DFT results

HSE06 gives ordered ZnSe0.25S0.75 (P-43m, cubic) a calculated maximum bandgap in the neighbourhood of the Fermi energy of 3.035 eV and a calculated energy gap between occupied and unoccupied states of 3.035 eV.
PBEsol predicts that Mn at the Ag position (Mn(Ag)) in delafossite LuAgO2 (sublattice concentration 1/7) has a calculated maximum bandgap in the neighbourhood of the Fermi energy of 0.790 eV and a calculated energy gap between occupied and unoccupied states of 0.660 eV.
PBE gives a neutral missing O atom (v(O)) (next to 2 Mg and 2 Zn) in ordered Mg0.25Zn0.75O (Pmm2, orthorhombic) (32-atom simulation cell) a calculated maximum bandgap in the neighbourhood of the Fermi energy of 1.742 eV and a calculated energy gap between occupied and unoccupied states of 1.742 eV. In the lab, Mg0.25Zn0.75O (alloy, P63mc) shows a band gap of 3.83 eV (film, optical absorption).
PBE+D3 gives Sb at the Ge position (Sb(Ge)) (site 3 of 3) in ordered Ge1.5Si1.5N4 (Pm, monoclinic) (sublattice concentration 1/6) a calculated maximum bandgap in the neighbourhood of the Fermi energy of 1.923 eV and a calculated energy gap between occupied and unoccupied states of 0.000 eV.
HSE06 gives Cl at the O position (Cl(O)) (4-fold site) in SrPbTi2O6 (P4mm, tetragonal) (8.33% Cl-doped) a calculated maximum bandgap in the neighbourhood of the Fermi energy of 1.744 eV, a calculated energy gap between occupied and unoccupied states of 0.688 eV, a total magnetic moment per cell of 1 μB and a maximum local spin moment of 0.735 μB. As measured, Pb0.5Sr0.5TiO3 (alloy) has an optical gap of 3.55 eV (film).
GFN1-xTB (tight binding) gives As substituting for S (next to 3 Mo) in W3MoS2Se6 (P3m1) (1 in 6) a calculated maximum bandgap in the neighbourhood of the Fermi energy of 0.562 eV and a calculated energy gap between occupied and unoccupied states of 0.000 eV.
HSE06 predicts that Mo2S2SeTe (P3m1, trigonal) has a calculated maximum bandgap in the neighbourhood of the Fermi energy of 0.863 eV and a calculated energy gap between occupied and unoccupied states of 0.863 eV.
PBE gives a neutral missing K atom (v(K)) in potassium tetrafluoroaurate (I4/mcm, tetragonal) (24-atom simulation cell) a calculated maximum bandgap in the neighbourhood of the Fermi energy of 2.375 eV and a calculated energy gap between occupied and unoccupied states of 0.000 eV.
PBE+D3(BJ) gives t-selenium a calculated maximum bandgap in the neighbourhood of the Fermi energy of 0.409 eV and a calculated energy gap between occupied and unoccupied states of 0.409 eV. As measured, Se (P3221) has a band gap of 1.8 eV (hexagonal selenium, quoted experimental value).
vdW-DF predicts that t-zirconia has a calculated maximum bandgap in the neighbourhood of the Fermi energy of 3.941 eV and a calculated energy gap between occupied and unoccupied states of 3.941 eV. In experiments on it, the band gap is 5.8 eV (tetragonal).
WC predicts that O at the F position (O(F)) in cubic perovskite potassium nickel trifluoride (Pm-3m, cubic) (16.7% O-doped) (remark: not the ground state; doubtful: the moment doesn't fit the electron count, so bands are partly filled on this k-mesh) has a calculated maximum bandgap in the neighbourhood of the Fermi energy of 1.677 eV and a calculated energy gap between occupied and unoccupied states of 0.000 eV. Experimentally, undoped KNiF3 (cubic perovskite, Pm-3m) has a band gap of 6.2 eV (approximate value).
PBE predicts that a neutral missing In atom (v(In)) in ScIn2Al3N6 (P31m, trigonal) (36-atom simulation cell) has a calculated maximum bandgap in the neighbourhood of the Fermi energy of 1.372 eV and a calculated energy gap between occupied and unoccupied states of 0.542 eV.